First-principles data

DFT-PBEsol predicts that InAlScN3 in Cc (remark: doubtful: it includes the strain energy of another functional's geometry) has a formation energy of -1.06 eV/atom.
DFT (r2SCAN) gives TiHfGe2Si2 in F222 a density of states within about 0.4 eV of the Fermi level of 0.326 states/eV per atom.
TPSS gives a neutral O interstitial in HfCaAs2 in R-3m (under -0.5% of biaxial strain in the (0001) plane ({111} on the underlying cubic axes), 28-atom cell, from the pure elements) (remark: doubtful: it includes the strain energy of another functional's geometry) a formation energy of -1.75 eV.
HSE06@PBE predicts that a (001) slab of MgO (about 8 Å thick, with Zn for the outermost Mg) has a calculated band gap of 3.13 eV.
rev-vdW-DF2 gives a sheet of GeSb2Se2Te2 in R3m (2 layers) (remark: doubtful) an ionization energy of 4.91 eV.
DFT-PBE predicts that the (11-20) surface of Ga3P2As in P3m1 (3.9 Å film) has an electron affinity of 3.69 eV.
DFT (LDA) predicts that a two-dimensional (2D) nanosheet of PtTe in R-3m (3 layers) has a work function of 4.78 eV.
Experiment gives WS2 (R3m) an ionisation energy of 5.74 eV (film, 1 layer). r²SCAN+rVV10 predicts that a sheet of 2H-WS2 in P63/mmc (1 layer) has an ionization energy of 5.92 eV.